First-principles data

hybrid DFT (HSE06) predicts that Co2WSiGe (No. 63) has a computed energy gap of 0.00 eV.
DFT (r2SCAN) predicts that Sc3InGa4O12 (No. 12) has a computed energy gap of 3.27 eV.
PBEsol+DMFT predicts that WMo2CrN4 (No. 187) has a computed energy gap of 0.00 eV.
DFT (PBEsol) predicts that SrAg2Te2 (No. 139) has a computed energy gap of 0.43 eV.
hybrid DFT (HSE06) gives a film with its surfaces parallel to the (110) planes of SrTcO3 (thickness ≈ 10 Å, indices referred to the ordered cell, Se substituted for the outermost O) a computed energy gap of 0.97 eV.
PBEsol+DMFT predicts that a free-standing 2D crystal of HfZrVS6 (No. 149) (layer count 2) has a computed energy gap of 0.00 eV.
In experiments on bulk Sr2SnO4 (Cmce), the optical gap is 4.6 eV (roughly, at an unstated temperature, by optical absorption). hybrid DFT (HSE06) gives a (110) slab of distrontium stannate (Sr2SnO4) (No. 64) (5.2 Å thick layer) a computed energy gap of 3.63 eV.
In the lab, GeO2 (rutile, P42/mnm) shows a band gap of 4.68 eV (10 K, optical absorption). hybrid DFT (HSE06) gives α-cristobalite GeO2 (P41212) a computed energy gap of 5.40 eV.